Ta$_3$B$_4$As (space group P$\bar{6}$m2) was studied in r2SCAN meta-GGA, where its shear modulus G equals 182 GPa and its E equals 447 GPa.
Within r2SCAN meta-GGA, Fe$_3$Ru (space group Fm$\bar{3}$m) is found to have a volume per atom of 12.5 Å³/atom.
TiSi8N12 (space group Pm) was studied in r2SCAN meta-GGA, where its B$_0$ equals 236 GPa.
Within r²SCAN, from the Fermi surface, MoAlSi (space group P3$_2$12) is found to have a mean plasma frequency of 2.98 eV.
Within r2SCAN meta-GGA, LaNdO$_3$ (space group R3c) is found to have a shear modulus G of 47 GPa and an E of 124 GPa.
Within HSE06 hybrid DFT, Na$_2$Sr(O$_2$)$_2$ (space group C2/m) is found to have a volume per atom of 13.6 Å³/atom.
Mg$_2$ZnTeO$_6$ (space group Pna2$_1$) (ion: Mn2+, site: Zn) was studied in a hybrid's calculation of manganese's light (HSE06 ΔSCF on r²SCAN+U's structure, scaled to measurement), where its Mn²⁺ emission energy equals 2.23 eV.
SrCu$_2$ThS$_4$ (space group C2/m) was studied in r2SCAN meta-GGA, where its D$_{calc}$ equals 4.97 g/cm3 and its cohesive energy E$_c$ equals 4.94 eV atom⁻¹.
Within r2SCAN meta-GGA, Tl$_3$W$_2$O$_8$ (space group R$\bar{3}$m) is found to have a maximum atomic magnetic moment μ$_{max}$ of 0.22 Bohr magnetons, a magnetization of 0.00 T and an energy advantage of parallel spin alignment over the best alternative arrangement of -6 meV per magnetic atom.
Within r2SCAN meta-GGA, VNiPt2 (space group P4/mmm) is found to have a magnetic moment of 0.29 μB/atom.
NbRuBi (space group F-43m) was studied in HSEsol, where its calculated E$_{gap}$ equals 1.06 eV.
Within RPBE, the Co$_4$Ni$_{16}$OsPt$_{19}$(121) surface (space group I4/m) is found to have a non-dissociative N$_2$ adsorption energy with the RPBE functional of -0.52 eV.
CdSiAs$_2$ (space group Pna2$_1$) was studied in r2SCAN meta-GGA, where its magnetic moment equals 0.00 μB/atom.
Within r²SCAN+D4, the 1T-SiTe$_2$(10$\bar{1}$0) surface is found to have a surface energy of 0.14 J/m2.
Li$_2$Mg$_2$O$_3$ (space group R$\bar{3}$m) was studied in r2SCAN meta-GGA, where its D$_{calc}$ equals 3.03 g/cm3, its signed distance to the hull of all other phases (positive above) equals 26 meV atom⁻¹ and its cohesive energy E$_c$ equals 4.68 eV atom⁻¹.
Within r2SCAN meta-GGA, Zr$_{24}$OsW$_7$N$_{48}$ (space group Cm) (remark: the magnetic order is undecided) is found to have a maximum atomic magnetic moment μ$_{max}$ of 0.60 Bohr magnetons and a magnetization of 0.02 T.
Within r2SCAN meta-GGA, a neutral O vacancy in Tl4Ru4O13 (space group Pmma) is found to have a net magnetic moment of the vacancy supercell relative to the pristine supercell of 0.23 Bohr magnetons.
Within DD-RSH-CAM with spin-orbit coupling, BeThN$_2$ (space group Pnma) is found to have a calculated E$_{gap}$ of 2.48 eV.
Within r2SCAN meta-GGA, B11N10 (space group P2/m) (no spin) is found to have a volume per atom of 9.6 Å³/atom.
Within HSE06 hybrid DFT, MgTiVO$_4$ (space group P4$_1$22) is found to have a calculated minimum direct energy gap of 1.66 eV.
Ti$_2$V$_9$Se$_{16}$ (space group P$\bar{1}$) was studied in DFT (PBEsol), where its D$_{calc}$ equals 6.25 g/cm3, its signed distance to the hull of all other phases (positive above) equals 12 meV atom⁻¹ and its DOS(E$_F$) equals 0.43 per eV per atom.
Within r2SCAN meta-GGA, Ir$_2$CuP$_2$Cl (space group I4/mmm) is found to have a volume per atom of 17.8 Å³/atom.
In the lab, Cu2S (chalcocite, P21/c) shows a formation enthalpy of -79.5 kJ/mol (298.15 K). Within r2SCAN meta-GGA, Cu$_2$S (space group P4$_3$2$_1$2) is found to have a formation energy from the elements of -0.20 eV atom⁻¹.
Within r²SCANh, Sr7Cu16CdSi8Se32 (space group C2) is found to have a calculated minimum direct energy gap of 1.88 eV, a D$_{calc}$ of 4.94 g/cm3 and a signed distance to the hull of all other phases (positive above) of 48 meV atom⁻¹.